According to r²SCAN, tetragonal Ti₄NiAg (space group P4/mmm) has an a-axis length of 2.966 Å, a lattice parameter c of 10.77 Å, a D_calc of 6.276 g/cm3, a nearest-neighbor distance averaged over all atoms of 2.714 Å and an average distance between Ag and its 14 nearest neighbours of 3.056 Å.

At the DD-r2SCANH level, LaLuV2O8 (space group I-4m2) shows a calculated minimum direct band gap of 5.559 eV.

At the M06-2X level, Cu2CdSnS2Se2 (space group C2) (+1.5% biaxial strain in the (001) plane) shows a calculated minimum direct band gap of 3.603 eV.

According to PET-OMat-S (machine-learned potential), tetragonal CrSn₂ (space group I4/mmm) has a cell volume per atom of 19.1 Å³ per atom. As measured, CrSn2 (Fddd) has a volume of 19.60 Å³/atom (diffraction).

According to SCAN, tetragonal HfZrCB (space group P4/mmm) has a density of electronic states g(E) within roughly 0.2 eV on either side of the Fermi level of 0.346 states/eV per atom and a mean Fermi speed of 7.030 10⁵ m/s.

According to r2SCANh, CuAlS2 (space group P63/mmc) (+2.4% uniaxial strain along [11-20]) has a calculated minimum direct band gap of 2.630 eV. In experiments on unstrained CuAlS2 (chalcopyrite, I-42d), the band gap is 3.5 eV (298 K).

According to HSE, cubic IrRh₇ (space group Fm-3m) has a lowest optical-branch frequency at the BZ center (negative for an imaginary mode) of 126.6 cm-1.

At the DFT-LDA level, NiCuIn4 (space group P4/mmm) shows a density of electronic states g(E) within roughly 0.2 eV on either side of the Fermi level of 0.338 states/eV per atom.

At the HSE level, orthorhombic Ag₁₀PtAu (space group Fmmm) shows a density of electronic states g(E) within roughly 0.4 eV on either side of the Fermi level of 0.232 states/eV per atom.

According to HSE12s, monoclinic Cs₂RbTlF₄ (space group P2/m) has a calculated energy gap of 5.44 eV.

According to r²SCAN, tetragonal LaZn₂P₂ (space group I4/mmm) (on the lattice of LaCu2P2) (remark: without LO-TO splitting) has a top zone-centre optical mode of 306 cm-1.

At the GGA-PBEsol level, tetragonal KHI₂ (space group I4/mcm) shows a maximum phonon frequency at Γ (simulation cell) of 895.8 cm-1.

According to AM05, tetragonal ordered Ag₂AuTa₀.₅Nb₀.₅S₄ (space group P-4m2) has an alloy formation enthalpy from the P-4m2 parent compounds Ag₆TaNbS₈ and Au₆TaNbS₈ of -0.418 meV atom⁻¹.

At the PET-OMat-S (machine-learned potential) level, hexagonal yttrium disilicide (space group P6/mmm) shows a lowest optical-branch frequency at the BZ center (negative for an imaginary mode) of 157.1 cm-1.

At the optB88-vdW level, Ti4W (space group R-3m) shows a cell volume per atom of 16.6 Å³ per atom.

According to GGA-PBEsol, rhombohedral MgWCl₆ (space group R-3) has a formation energy per atom of -1.13 eV/atom.

According to GGA-PBEsol, chalcopyrite cadmium tin arsenide has a cell volume per atom of 27.9 Å³ per atom.

According to rVV10, orthorhombic GeNb₃C₃Sn (space group Pmm2) (+0.5% biaxial strain in the (001) plane) has a cell volume per atom of 17.6 Å³ per atom.

At the GGA-PBEsol level, orthorhombic Pt₆ZnGa (space group Cmmm) (remark: doubtful: the cell and its end members may not have kept one structure) shows an alloy formation enthalpy from the I4/mmm parent compounds Pt₃Zn and Pt₃Ga of -1.832 meV atom⁻¹.

According to HSE, tetragonal LiCa₂BiO (space group P4/mmm) has a D_calc of 5.059 g/cm3, a nearest-neighbor distance averaged over all atoms of 2.504 Å, an a-axis length of 4.797 Å, a lattice parameter c of 4.452 Å and an average distance from the Bi site to its 12 nearest neighbors of 3.312 Å.

According to DFT-LDA, trigonal MgZn₂O₃ (space group P-3m1) has a calculated minimum direct band gap of 1.911 eV. In experiments on MgZn2O3 (alloy, P63mc), the band gap is 3.99 eV (film, optical transmission).

At the GGA-PBEsol level, rhombohedral MgSn₂WO₆ (space group R3) shows a lowest optical-branch frequency at the BZ center (negative for an imaginary mode) of 48.13 cm-1.

At the r2SCAN+SOC level, tetragonal ordered Hf₀.₂₅Zr₀.₇₅TaN (space group I4mm) shows a density of electronic states g(E) within roughly 0.4 eV on either side of the Fermi level of 0.420 states/eV per atom and an alloy formation enthalpy from the P4/nmm parent compounds ZrTaN and HfTaN of 1.049 meV atom⁻¹.

According to GGA-PBEsol, La2AuCuGe2 (space group P-6m2) (remark: doubtful: two programs disagree under PBEsol) has a c-axis Drude plasma frequency of 0.770 eV.